First-principles data

| Compound | Symmetry | System | Functional | Remark | Result | expt. |
|---|---|---|---|---|---|---|
| cubic Cs₂I₆InK | Fm3̄m, no. 225 | (001) plane strained biaxially by -2.4% | HSE06@PBE | - | theoretical smallest direct gap 2.150 eV | - |
| orthorhombic Ni₉PdPt₂ | Cmmm, no. 65 | - | PET-OMat-S (machine-learned potential) | - | shear modulus (Hill average) 86.16 GPa; Young's modulus (Hill average) 226.0 GPa | - |
| AlB2-type niobium diboride | P6/mmm, no. 191 | - | DFT-PBEsol | without LO-TO splitting | highest zone-center phonon frequency 818 cm⁻¹ | - |
| ScIn2B3N6 | P31m | - | MACE-MPA-0 (machine-learned potential) | - | lowest optical phonon at the zone centre (negative if imaginary) -166.8 cm⁻¹ | - |
| cubic CaF₃Tl | Pm3̄m, no. 221 | - | DFT (LDA) | - | Poisson's ratio (Hill average) 0.323; longitudinal speed of sound in a polycrystal 4.153 km/s; transverse speed of sound in a polycrystal 2.123 km/s; elastic Debye temperature 278.6 K | - |
| Li2NbAsO6 | R3 | - | DFT-PBEsol | - | density 4.483 g/cm³; mean distance to the nearest neighbour 1.905 Å; lattice constant a 5.050 Å; lattice constant c 13.97 Å; mean distance from the As site to its 6 nearest neighbours 1.863 Å | - |
| trigonal Al₃B₂GaN₆ | P3m1, no. 156 | under 4 GPa pressure | HSE06@PBE | - | theoretical smallest direct gap 5.141 eV | - |
| orthorhombic Cr₂O₇Pb₄ | Cmce, no. 64 | - | PBE+U | - | largest spin moment on one atom 2.900 μB | - |
| Au4NCl | I-4m2 | - | DFT-PBEsol | - | formation energy 0.58 eV per atom | - |
| monoclinic Cr₆MoO₁₆Sr₄ | C2, no. 5 | - | PBE+U | - | largest spin moment on one atom 2.860 μB | - |
| monoclinic Ge₂N₄Si | P2₁/m, no. 11 | (001) plane strained biaxially by +2% | DFT (LDA) | - | theoretical smallest direct gap 2.928 eV | - |
| trigonal HgNPSi | P3m1, no. 156 | [112̄0] axis strained uniaxially by -0.75% | PET-OMat-S (machine-learned potential) | without LO-TO splitting | highest zone-center phonon frequency 924 cm⁻¹ | - |
| orthorhombic TiSiO₄ (titanium orthosilicate) | Cmmm, no. 65 | - | DFT (LDA) | without LO-TO splitting | highest zone-center phonon frequency 872 cm⁻¹ | - |
| orthorhombic HfO₈TiZr₂ | Pmm2, no. 25 | - | DFT (LDA) | - | volume 10.4 Å³ per atom | - |
| orthorhombic AlAsMg₁₀ | Amm2, no. 38 | - | DFT-PBEsol | - | density of states within about 0.4 eV of the Fermi level 0.391 states/eV per atom | - |
| tetragonal BiBr₂F₂Na | P4mm, no. 99 | (001) plane strained biaxially by -1% | SevenNet-l3i5 (machine-learned potential) | without LO-TO splitting | highest zone-center phonon frequency 270 cm⁻¹ | - |
| tetragonal Fe₂MnNi₂ | P4/mmm, no. 123 | - | PET-OMat-S (machine-learned potential) | - | lowest optical phonon at the zone centre (negative if imaginary) 70.04 cm⁻¹ | - |
| D022-Ga₃Ti | - | in the TiAl₃ lattice | DFT-PBEsol | - | mean distance to the nearest neighbour 2.698 Å; mean distance from the Ga site to its 12 nearest neighbours 2.810 Å | - |
| YAlO3 | R-3c | -0.5% biaxial strain in the (0001) plane | rev-vdW-DF2 | - | theoretical smallest direct gap 5.221 eV | - |
| Zr2SiN4 | Cc | - | DFT-PBE | - | hole mass (harmonic mean over directions) 2.829 m_e | - |
| orthorhombic Al₂AsGaN₂ | Imm2, no. 44 | - | DFT-PBE | - | density 4.453 g/cm³; mean distance to the nearest neighbour 2.024 Å; lattice constant a 3.290 Å; lattice constant b 10.59 Å; lattice constant c 4.853 Å; mean distance from the N site to its 4 nearest neighbours 1.963 Å | - |
| trigonal Pb₂Se₃Zn | P3m1, no. 156 | - | GLLB-SC | - | hole mass (harmonic mean over directions) 0.602 m_e | - |
| tetragonal MnNi₃Pt₂ | P4/mmm, no. 123 | - | DFT-PBEsol | - | spin polarisation near the Fermi level -17.21 %; largest spin moment on one atom 3.338 μB | - |
| monoclinic Cu₂InO₄Sc | C2/m, no. 12 | [001] axis strained uniaxially by -1.5% | GLLB-SC | - | mean electron effective mass 0.52 electron masses | - |
| rhombohedral NbO₆Sc₂Sr | R32, no. 155 | - | MACE-MPA-0 (machine-learned potential) | - | lowest optical phonon at the zone centre (negative if imaginary) -262.0 cm⁻¹ | - |
| Au | Im-3m | - | DFT-PBE | - | volume 17.9 Å³ per atom | Au (Fm-3m): volume = 16.96 Å³/atom (diffraction) |
| Ba2Hf2P3F3 | P-6m2 | - | DFT-PBEsol | - | density 5.919 g/cm³; mean distance to the nearest neighbour 2.528 Å; lattice constant a 6.534 Å; lattice constant c 5.929 Å; mean distance from the F site to its 2 nearest neighbours 2.236 Å | - |
| SiSSe | P3m1 | - | DFT (LDA) | - | theoretical smallest direct gap 1.336 eV | - |
| tetragonal Al₃RhRu₄Ti₂ | P4mm, no. 99 | - | PET-OMat-S (machine-learned potential) | - | formation energy -0.78 eV per atom | - |
| hexagonal LaLuO₃ (lanthanum lutetium oxide) | P6₃/mmc, no. 194 | - | DFT-PBEsol | - | elastic constant C13 90.08 GPa; elastic constant C33 197.8 GPa; elastic constant C44 65.65 GPa; Poisson's ratio (Hill average) 0.312; longitudinal speed of sound in a polycrystal 5.387 km/s; transverse speed of sound in a polycrystal 2.816 km/s | - |
| monoclinic HfN₃TiZr | C2/m, no. 12 | (001) plane strained biaxially by -0.5% | DFT-r2SCAN | - | density of states within about 0.4 eV of the Fermi level 0.301 states/eV per atom; energy relative to the unstrained cell 0.937 meV/atom; mean in-plane stress, positive in tension -2.557 GPa | - |
| orthorhombic CHf₄N₄Zr | Imm2, no. 44 | (001) plane strained biaxially by -1.6% | DFT-PBEsol | - | volume 11.4 Å³ per atom | - |